First-principles data

r2SCAN gives half-Heusler ZrPtGe (on the lattice of TiPtGe) a computed minimum direct band gap of 2.273 eV.
PBE predicts that half-Heusler TiPtGe (+2.4% uniaxial strain along [001], other dimensions held) has a computed minimum direct band gap of 1.635 eV.
PBEsol predicts that TiO2-II (space group Pbcn) has a computed minimum direct band gap of 2.716 eV. Experiment gives TiO2 (anatase, I41/amd) a smallest direct gap of 3.5 eV.
LDA predicts that C2 Si1 Ti1 (space group R3m, #160) (+1% uniaxial strain along [0001]) has a computed minimum direct band gap of 1.289 eV.
HSE06@PBE gives Ge1 Sn1 Te2 (space group Cm, #8) a computed minimum direct band gap of 0.740 eV.
GW (G₀W₀@PBEsol) predicts that CaCdF4 (space group P4/mmm) (+1.6% biaxial strain in the (100) plane) has a computed minimum direct band gap of 7.070 eV.
PBE0@PBE predicts that InTaO4 (indium orthotantalate) (space group Cmmm, #65) (+2% biaxial strain in the (100) plane) has a computed minimum direct band gap of 4.984 eV.
PBE0@PBE gives In2 S1 Se1 (space group P-6m2, #187) a computed minimum direct band gap of 1.850 eV.
HSE06@PBE gives F6 Li1 Na2 Tl1 (space group Fm-3m, #225) a computed minimum direct band gap of 5.304 eV.
GW (G₀W₀@PBE) gives Al2 K1 Na1 Te4 (space group I422, #97) (+3% uniaxial strain along [001]) a computed minimum direct band gap of 2.489 eV.
r2SCAN gives Ga1 In1 N2 (space group P-4m2, #115) a computed minimum direct band gap of 0.701 eV. Measurements on In0.5Ga0.5N (alloy, wurtzite, P63mc) find a band gap of 1.75 eV (film, 295 K, optical absorption).
GW (G₀W₀@PBEsol) predicts that cubic aluminum monophosphide (on the lattice of GaP) has a computed minimum direct band gap of 4.313 eV. Experimentally, unstrained AlP (zincblende, F-43m) has a smallest direct gap of 3.62 eV (298 K).
GW (G₀W₀@PBE) gives InAlN2O8 (space group C2) a computed minimum direct band gap of 5.716 eV.
GW (G₀W₀@PBE) gives LaAlO3 (lanthanum aluminum oxide) (space group I4/mcm, #140) a computed minimum direct band gap of 4.935 eV. Experiment gives LaAlO3 (rhombohedral perovskite, R-3c) a band gap of 5.5 eV (single crystal, 300 K, VUV optical absorption).
PBE0@PBE gives MgCd2ZnO4 (space group Amm2) a computed minimum direct band gap of 2.570 eV.
GFN1-xTB (tight binding) predicts that 2H-tungsten(IV) selenide (+1.5% biaxial strain in the (0001) plane) has a computed minimum direct band gap of 1.758 eV. Experiment gives unstrained WSe2 (P63/mmc) a smallest direct gap of 1.62 eV (300 K, piezoreflectance).
HSE06@PBE predicts that Sr3HfZr2O9 (space group P4/mmm) has a computed minimum direct band gap of 5.640 eV.
r2SCAN predicts that double perovskite Ba2LuNbO6 has a computed minimum direct band gap of 3.529 eV.
GW (G₀W₀@PBEsol) predicts that tetragonal lead titanium oxide has a computed minimum direct band gap of 3.971 eV.
PBE gives Al2 Bi1 La1 O6 (space group R32, #155) a computed minimum direct band gap of 2.770 eV.
HSE06@PBE predicts that YAlO3 (space group R32) (-2% uniaxial strain along [0001]) has a computed minimum direct band gap of 5.951 eV.
PBEsol predicts that β-trigermanium tetranitride (space group P6_3/m, #176) has a computed minimum direct band gap of 1.811 eV.
PBE gives O8 Si3 Zr1 (space group P3m1, #156) a computed minimum direct band gap of 4.547 eV.
HSE06@PBE gives Hf1 O8 Si1 Sn2 (space group C2/m, #12) a computed minimum direct band gap of 3.896 eV.
r2SCAN+rVV10 gives tetragonal plumbous oxide a computed minimum direct band gap of 2.603 eV. Measurements on PbO (P4/nmm) find a smallest direct gap of 2.84 eV (300 K, optical absorption).
PBEsol gives Ba1 O6 Sr1 Zr2 (space group Amm2, #38) (+1% biaxial strain in the (001) plane) a computed minimum direct band gap of 3.397 eV.
HSE06@PBE predicts that Al3 B1 Ga2 N6 (space group P31m, #157) has a computed minimum direct band gap of 4.772 eV.
HSE06@PBE predicts that an isolated sheet of C5 Si3 (-0.8% biaxial strain in its plane) has a computed minimum direct band gap of 2.019 eV.
HSE06@PBE predicts that NaLaHf2O6 (space group Amm2) (at 2 GPa) has a computed minimum direct band gap of 5.896 eV.
PBE0 predicts that SrAl2PbO6 (space group R32) (at 12 GPa) has a computed minimum direct band gap of 1.801 eV.
PBE0@PBE predicts that cinnabar-type mercury(II) selenide has a computed minimum direct band gap of 2.298 eV. Experiment gives HgSe (F-43m) a band gap of 0.0 eV (zero-gap material).
HSE06@PBE predicts that MgNb2O6 (magnesium metaniobate) (space group P-42_1m, #113) (+1.5% uniaxial strain along [110]) has a computed minimum direct band gap of 4.548 eV. Measurements on unstrained MgNb2O6 (Pbcn) find an optical gap of 4.2 eV (single crystal, 15 K, optical absorption edge).